First-principles data

## triclinic Hg7InS6Cl5 [P-1, triclinic]
revPBE results
remark: it relaxed far from the starting structure
atomic volume: 32 Å3/atom
experimental value: volume = 25.02 Å³/atom (293 K, diffraction)

## Be [P63/mmc]
MS2 results
atomic volume: 8 Å3/atom
experimental value: volume = 8.11 Å³/atom (diffraction)

## GdVO4 [I41/amd]
revPBE results
atomic volume: 14 Å3/atom
experimental value: volume = 13.63 Å³/atom (diffraction)

## monoclinic KZn4(BO3)3 [P2/c, monoclinic]
LDA results
atomic volume: 12 Å3/atom
experimental value: volume = 12.70 Å³/atom (diffraction)

## tetragonal URu2Si2 [I4/mmm, tetragonal]
HSE06 results
atomic volume: 16 Å3/atom
experimental value: volume = 16.40 Å³/atom (diffraction)

## hexagonal ErSi2 (erbium disilicide) [P6/mmm, hexagonal]
revTPSS results
atomic volume: 18 Å3/atom

## orthorhombic SbO2 (antimony tetroxide) [Pna2_1, orthorhombic]
BLYP results
atomic volume: 14 Å3/atom
experimental value: volume = 12.83 Å³/atom (diffraction)

## monoclinic CrF2 (chromium(II) fluoride) [P2_1/c, monoclinic]
PBEsol results
atomic volume: 13 Å3/atom
experimental value: volume = 12.96 Å³/atom (diffraction)

## rhombohedral ReCl3 (rhenium trichloride) [R-3m, rhombohedral]
RPBE results
remark: it relaxed far from the starting structure
atomic volume: 36 Å3/atom
experimental value: volume = 26.13 Å³/atom (diffraction)

## monoclinic KSb [P2_1/c, monoclinic]
LAK results
atomic volume: 40 Å3/atom
experimental value: volume = 37.95 Å³/atom (diffraction)

## U3Si [I4/mcm]
revTPSS results
atomic volume: 18 Å3/atom
experimental value: volume = 19.77 Å³/atom (diffraction)

## alpha-lanthanum dicarbide
RPBE results
atomic volume: 18 Å3/atom
experimental value: volume = 16.95 Å³/atom (diffraction)

## rhombohedral RbBO2 (rubidium metaborate) [R-3c, rhombohedral]
rVV10 results
atomic volume: 16 Å3/atom
experimental value: volume = 16.12 Å³/atom (293 K, diffraction)

## orthorhombic Cs2CdGe3S8 [P2_12_12_1, orthorhombic]
vdW-DF2 results
atomic volume: 31 Å3/atom
experimental value: volume = 28.32 Å³/atom (293 K, diffraction)

## pyrochlore lanthanum hafnate
B3LYP results
atomic volume: 15 Å3/atom

## monoclinic TaCl5 (tantalum pentachloride) [C2/m, monoclinic]
HSE06+D3 results
atomic volume: 26 Å3/atom
experimental value: volume = 26.38 Å³/atom (193 K, diffraction)

## cubic USi3 (uranium trisilicide) [Pm-3m, cubic]
r²SCAN0 results
atomic volume: 17 Å3/atom
experimental value: volume = 16.44 Å³/atom (diffraction)

## orthorhombic CsYCdSe3 [Cmcm, orthorhombic]
B3LYP results
atomic volume: 34 Å3/atom
experimental value: volume = 30.91 Å³/atom (153 K, diffraction)

## CdI2-type MgI2 [P-3m1]
HSE06 results
atomic volume: 38 Å3/atom
experimental value: volume = 34.18 Å³/atom (150 K, diffraction)

## β-gallium(III) selenide
HSEsol results
atomic volume: 24 Å3/atom
experimental value: volume = 24.56 Å³/atom (diffraction)

## monoclinic Li(H2SeO3)(HSeO3) (lithium trihydrogen selenite) [Pc, monoclinic]
SCAN results
atomic volume: 11 Å3/atom
experimental value: volume = 10.82 Å³/atom (diffraction)

## monoclinic lithium zirconate [C2/c, monoclinic]
PET-OMat (a learned potential that was trained on PBE), at its own relaxed structure and not DFT's results
atomic volume: 10 Å3/atom

## cubic YbB6 (ytterbium hexaboride) [Pm-3m, cubic]
LAK results
atomic volume: 10 Å3/atom

## α-iron tetraphosphide
PBEsol results
atomic volume: 14 Å3/atom
experimental value: FeP4 (C2221): volume = 14.13 Å³/atom (diffraction)